| formula | space group | system | method | volume per atom [Å³ per atom] | measured |
|---|---|---|---|---|---|
| Hf2TiVO8 | Pm | +1.5% biaxial strain in the (010) plane | PET-OMat-S (machine-learned potential) | 19.1 | - |
| LiAlH4 | P-43m | +1.5% isotropic strain within the (110) plane | DFT (PBEsol) | 10.9 | unstrained LiAlH4 (P21/c): volume = 11.47 Å³/atom (diffraction) |
| hexagonal close-packed Ni | - | - | r2SCAN meta-GGA | 10.5 | Ni (Fm-3m): volume = 10.94 Å³/atom (293 K, diffraction) |
| LaPd2 | P6/mmm | -2% isotropic strain within the (0001) plane | PET-OMat-S (machine-learned potential) | 22.5 | - |
| Ti2CN | R-3m | +1.5% uniaxial strain parallel to [1-100] | GFN1-xTB (tight binding) | 9.6 | - |
| YLuH6O6 | P-6 | - | LAK | 8.6 | - |
| NbS2 | P42/mnm | - | PET-OMAD-S (machine-learned potential) | 19.6 | - |
| ordered Cu2Cd0.5Zn0.5SnS4 | P-42m | - | PET-MAD-S 1.6 (machine-learned potential) | 20.6 | - |
| Cs3BrI2 | C2/m | at 1.5 GPa | PBE+D3(BJ) | 41.9 | - |
| CsLaTi2S6 | P-6m2 | at a pressure of 1.5 GPa | DFT (PBEsol) | 20.6 | - |
| 3C-SiC | F-43m | - | rSCAN | 10.3 | volume = 10.35 Å³/atom (diffraction) |
| GaZn | P4/mmm | - | DFT (PBE) | 17.5 | - |
| TaNb2P3 | Immm | - | DFT (PBEsol) | 15.9 | - |
| AuCoAs2 | P-3m1 | - | PET-MAD-S 1.6 (machine-learned potential) | 16.7 | - |
| LaYbAl2O6 | P-3m1 | at 10 GPa | DFT (PBEsol) | 11.6 | - |
| Co3Ni2Si10 | C2/m | - | PET-OMat-S (machine-learned potential) | 12.9 | - |